DFT results

compound & symmetry & case & theory & result & observed \\
\hline
LiGaS$_2$ & I$\bar{4}$2d & - & GW (G0W0 from HSE06) & theoretical minimum direct band gap 5.095 eV & LiGaS2 (Pna21): band gap = 4.15 eV \\
BiNbO$_4$ & Cmc2$_1$ & -1% (001) biaxial strain & PBEsol0 & theoretical minimum direct band gap 4.611 eV & BiNbO4 (P-1): optical gap = 3.36 eV (at an unstated temperature, by diffuse reflectance, on a polycrystal) \\
Ag5BrI4 & I4/mmm & -2% biaxial strain in the (110) plane & DSH+SOC & theoretical minimum direct band gap 3.310 eV & - \\
Mg$_2$NCl & P6$_3$/mmc & - & GW (G0W0 from PBE) & theoretical minimum direct band gap 3.812 eV & - \\
BSi$_2$As & I$\bar{4}$2d & -0.5% (100) biaxial strain & HSE06 & theoretical minimum direct band gap 0.569 eV; strain energy E$_s$ 0.609 meV per atom; average in-plane stress (σ$_{xx}$ + σ$_{yy}$)/2 (tensile > 0) -1.215 GPa & - \\
ordered Ga$_{0.25}$Al$_{0.75}$As$_{0.25}$P$_{0.75}$ & P3m1 & - & optB88-vdW & theoretical minimum direct band gap 1.446 eV & - \\
LaTaN$_2$O & Ima2 & - & optB86b-vdW & theoretical minimum direct band gap 1.415 eV & LaTaN2O (alloy, Imma): band gap = 2.0 eV (optical measurement) \\
BaMgSe$_2$ & R3m & - & HSE12s & theoretical minimum direct band gap 2.763 eV & - \\
HP-Bi2O3 & P31c & - & PBEsol & theoretical minimum direct band gap 1.533 eV & Bi2O3 (β, tetragonal, P-421c): band gap = 2.58 eV \\
CsAlTe$_2$ & Ama2 & - & HSE06 & theoretical minimum direct band gap 2.921 eV & - \\
ScSbF$_6$ & C2/m & at the lattice parameters of InSbF$_6$ & HSE06 & theoretical minimum direct band gap 5.664 eV & - \\
ordered ZnSiP$_{0.5}$As$_{1.5}$ & C2 & +3% (001) biaxial strain & evGW0@r2SCAN & theoretical minimum direct band gap 1.769 eV & - \\